RuRhAl2 (space group Fm-3m), on the lattice of RuNiAl2 | DFT-LDA | D(E) averaged from about 0.2 eV below to about 0.2 eV above EF: 0.268 states/eV per atom | mean magnitude of the group velocity on the Fermi surface: 8.539 10⁵ m/s
SrGe2 (space group I4_1/amd) | vdW-DF2 | D(E) averaged from about 0.2 eV below to about 0.2 eV above EF: 0.473 states/eV per atom
La3Bi2S (space group Immm) | r²SCAN | D(E) averaged from about 0.2 eV below to about 0.2 eV above EF: 0.379 states/eV per atom
In2NAs (space group R3m), on the lattice of In2NP | vdW-DF-C09 | D(E) averaged from about 0.2 eV below to about 0.2 eV above EF: 0.168 states/eV per atom | mean magnitude of the group velocity on the Fermi surface: 3.725 10⁵ m/s
W (space group Im-3m), +2.25% uniaxial strain along [110], other dimensions held | MS2 | D(E) averaged from about 0.2 eV below to about 0.2 eV above EF: 0.454 states/eV per atom | mean magnitude of the group velocity on the Fermi surface: 7.990 10⁵ m/s | free-carrier plasma energy averaged over all directions: 7.369 eV | ρ × λ (directional average): 8.725 10⁻¹⁶ Ω m² [lab value: W (Im-3m): product of resistivity and mean free path = 10.1 10⁻¹⁶ Ω m² (film, by Fuchs' model, Fuchs-Sondheimer fit of resistivity against thickness); unstrained W (Im-3m): plasma energy = 6.2 eV (295 K, Drude fit)]
LaAg2Ga2 (space group I4/mmm) | GGA-PBEsol | D(E) averaged from about 0.2 eV below to about 0.2 eV above EF: 0.563 states/eV per atom | arithmetic mean of the Voigt and Reuss shear moduli: 33.44 GPa | polycrystalline Young's modulus (Hill): 89.02 GPa | C11: 137.9 GPa | C12: 44.70 GPa | C13: 77.10 GPa
TiMoRu2 (space group Cmcm), on the lattice of TiTaRu2 | r²SCAN | D(E) averaged from about 0.2 eV below to about 0.2 eV above EF: 0.906 states/eV per atom
CrMn2Pd (space group Fm-3m) | r²SCAN | D(E) averaged from about 0.2 eV below to about 0.2 eV above EF: 0.781 states/eV per atom | mean magnitude of the group velocity on the Fermi surface: 2.462 10⁵ m/s | degree of spin polarisation around EF: -4.06 % | maximum site-projected spin moment: 4.154 Bohr magnetons